Task: estimate the PET-OMat-S (machine-learned potential) result for hexagonal close-packed Al (remark: without LO-TO splitting).
Answer: highest-frequency Γ mode without LO–TO splitting 286 1/cm

Q: What does DFT-PBE give for hexagonal W₂AlN in P6₃/mmc (-3% isotropic strain within the (11-20) plane)?
A: The lattice parameter a is 2.799 angstrom, the cell length c is 14.44 angstrom, the calculated density is 13.43 g/cc, the average nearest-neighbor distance ⟨dNN⟩ is 2.298 angstrom, the shortest Al–neighbor distance in the first coordination shell is 2.713 angstrom and the distance from aluminum to the furthest atom in its first coordination sphere is 2.938 angstrom.

Task: estimate the DFT-PBE result for rhombohedral Al₄AsSb₃ in R3m.
Answer: elastic constant C13 26.23 GPa, elastic constant C33 106.8 GPa and elastic constant C44 28.10 GPa

Q: What does rVV10 give for rhombohedral SnCdTiTe₄ in R3m?
A: The net magnetization is 0.06 Bohr magnetons per atom.

Q: What does DFT-PBEsol give for monoclinic K₄AgAuSbAs in Cm (+0.75% isotropic strain within the (001) plane)?
A: The lattice parameter a is 7.938 angstrom, the b is 10.27 angstrom, the cell length c is 6.123 angstrom, the calculated density is 4.379 g/cc, the average nearest-neighbor distance ⟨dNN⟩ is 2.994 angstrom and the shortest Ag–neighbor distance in the first coordination shell is 2.527 angstrom.

Task: estimate the DFT-PBE result for alpha-quartz SiO2 in P3221 (+3% uniaxial strain along [0001]) (remark: without LO-TO splitting).
Answer: highest-frequency Γ mode without LO–TO splitting 1146 1/cm
As measured, unstrained SiO2 (P3221) has a highest zone-centre phonon of 1157 cm⁻¹ (1.5 K, infrared reflectivity fit).

Q: What does WC give for FeMnCdPb in P4mm (at 1.5 GPa)?
A: The net magnetization is 1.47 Bohr magnetons per atom.

Task: estimate the GW (G0W0 from LDA) result for orthorhombic GeO in Pmn2₁.
Answer: calculated energy band gap 2.07 eV

Q: What does MACE-MPA-0 (machine-learned potential) give for rhombohedral ScInN₂ in R-3m?
A: The elastic constant C44 is 77.27 GPa.

Task: estimate the DFT-PBE result for CsCl-type CsAu (uniaxially strained by -1% along [110]).
Answer: calculated density 6.588 g/cc, average nearest-neighbor distance ⟨dNN⟩ 3.764 angstrom, shortest Cs–neighbor distance in the first coordination shell 3.764 angstrom, distance from cesium to the furthest atom in its first coordination sphere 3.796 angstrom and mean strain normal to the load axis 0.260 %
Measurements on unstrained CsAu (CsCl type, Pm-3m) find a density of 7.065 g/cm³.

Task: estimate the DFT-PBEsol result for trigonal Cd₂Zn₂S₃Se in P3m1.
Answer: calculated density 4.837 g/cc, average nearest-neighbor distance ⟨dNN⟩ 2.421 angstrom, lattice parameter a 3.994 angstrom, cell length c 13.19 angstrom and average of the 4 shortest interatomic distances from the Zn site 2.413 angstrom

Task: estimate the DFT-PBE result for FePtPdNi in Pmmm (-4.5% biaxial strain in the (010) plane).
Answer: DOS near EF (about ±0.2 eV) 0.864 states/eV per atom, mean Fermi speed 3.149 10⁵ m/s, spin polarization P close to the Fermi level -53.06 % and maximum local spin moment 3.086 μB